At the r2SCAN level, a neutral Y vacancy defect in Y4FeGa12 (space group Im-3m) (supercell size: 34 atoms) shows a mean outward shift of the defect site's first shell of neighbours of -0.172 Å and a largest shift of a host atom of 0.211 Å.
According to HSE06+D3(BJ), InSb2S4Cl (space group C2/m) has a computed band gap of 2.20 eV. In experiments on InSb2S4Cl (C2/m), the band gap is 1.8 eV (UV-vis diffuse reflectance).